Calculated properties

* normal spinel MgAl<sub>2</sub>O<sub>4</sub>: HSE06 volume per atom 9 Å³/atom; vs observed: volume 9.87 Å³/atom (diffraction)
* BaPd(IO3)4 (space group P1): PBE0 volume per atom 17 Å³/atom; vs observed: volume 16.60 Å³/atom (293 K, diffraction)
* rock-salt SrSe (space group Fm-3m): PBE+D3 volume per atom 30 Å³/atom; vs observed: volume 30.23 Å³/atom (diffraction)
* CsTbCdSe<sub>3</sub> (space group Cmcm): BLYP volume per atom 36 Å³/atom; vs observed: volume 31.23 Å³/atom (153 K, diffraction)
* zinc-blende CdSe (space group F-43m): RPBE volume per atom 31 Å³/atom; vs observed: CdSe (P63mc): volume 28.05 Å³/atom (diffraction)
* AlB2-type HfB<sub>2</sub> (space group P6/mmm): rev-vdW-DF2 volume per atom 10 Å³/atom; vs observed: volume 9.90 Å³/atom (diffraction)
* FeSiO<sub>3</sub> orthopyroxene: r2SCAN+U, at 300 K with vibrations volume per atom 11 Å³/atom; vs observed: volume 10.94 Å³/atom (diffraction)
* K<sub>2</sub>CuIn<sub>3</sub>Se<sub>6</sub> (space group C2/c): HSEsol volume per atom 29 Å³/atom; vs observed: volume 28.88 Å³/atom (293 K, diffraction)
* SrIn<sub>2</sub>O<sub>4</sub> (space group Pnma): r2SCAN+rVV10 volume per atom 13 Å³/atom; vs observed: volume 13.10 Å³/atom (diffraction)
* Cs<sub>2</sub>ZnSn<sub>3</sub>Se<sub>8</sub> (space group P2<sub>1</sub>2<sub>1</sub>2<sub>1</sub>): PBEsol volume per atom 32 Å³/atom; vs observed: volume 32.44 Å³/atom (293 K, diffraction)
* ε-FeSi: PET-OMat (a learned potential that was trained on PBE), at its own relaxed structure and not DFT's volume per atom 11 Å³/atom
* Sm4GaSbS9 (space group Aea2): SCAN volume per atom 23 Å³/atom; vs observed: volume 22.52 Å³/atom (293 K, diffraction)
* 211 MAX phase V<sub>2</sub>AlC: PBEsol, at 300 K with vibrations, on the crystal relaxed again in that volume per atom 12 Å³/atom
* K<sub>2</sub>AgIn<sub>3</sub>Se<sub>6</sub> (space group C2/c): MS2 volume per atom 30 Å³/atom; vs observed: volume 29.69 Å³/atom (293 K, diffraction)
* La2Zr2O7 (space group Fd-3m): HSEsol volume per atom 14 Å³/atom; vs observed: volume 14.35 Å³/atom (diffraction)
* Lu<sub>5</sub>Sn<sub>3</sub> (space group P6<sub>3</sub>/mcm): revPBE+D3 volume per atom 25 Å³/atom
* B<sub>4</sub>C (space group Cm): vdW-DF-cx volume per atom 7 Å³/atom
* B2 RhGa (space group Pm-3m): AM05 volume per atom 13 Å³/atom; vs observed: volume 13.55 Å³/atom (diffraction)
* C15 LuRh2 (space group Fd-3m): optB88-vdW volume per atom 17 Å³/atom; vs observed: volume 16.58 Å³/atom (diffraction)
* bunsenite (NiO): PBE volume per atom 9 Å³/atom; vs observed: volume 9.12 Å³/atom (diffraction)
* Nd<sub>3</sub>Te<sub>4</sub> (space group I-43d): r2SCAN0 volume per atom 31 Å³/atom; vs observed: volume 29.95 Å³/atom (diffraction)
* half-Heusler TiNiSn: rev-vdW-DF2 volume per atom 17 Å³/atom; vs observed: volume 17.44 Å³/atom (diffraction)
* Mn3Al2Si3O12 (space group Ia-3d): r2SCAN0 volume per atom 10 Å³/atom; vs observed: volume 9.78 Å³/atom (205 K, diffraction)
* CoB (space group Pnma): revPBE+D3 volume per atom 7 Å³/atom; vs observed: volume 7.86 Å³/atom (diffraction)
* BaTi<sub>4</sub>O<sub>9</sub> (space group Pmmn): PBEsol volume per atom 12 Å³/atom
* skutterudite CoAs3 (space group Im-3): BLYP volume per atom 19 Å³/atom; vs observed: volume 17.26 Å³/atom (diffraction)
* LiClO<sub>4</sub> (space group Pnma): BLYP volume per atom 13 Å³/atom; vs observed: volume 11.91 Å³/atom (173 K, diffraction)
* RbSn<sub>2</sub>Br<sub>5</sub> (space group I4/mcm): PBE+D3 volume per atom 32 Å³/atom
* β-Ag2Te (space group P21/c): r2SCAN0 volume per atom 23 Å³/atom; vs observed: volume 22.56 Å³/atom (297 K, diffraction)
* Eu<sub>3</sub>In<sub>2</sub>P<sub>4</sub> (space group Pnnm): r2SCAN+D4 volume per atom 25 Å³/atom; vs observed: volume 25.59 Å³/atom (90 K, diffraction)
* FeGa<sub>3</sub> (space group P4<sub>2</sub>/mnm): BEEF-vdW volume per atom 16 Å³/atom; vs observed: volume 16.07 Å³/atom (diffraction)
* half-Heusler LaPdBi: vdW-DF3-opt2 volume per atom 27 Å³/atom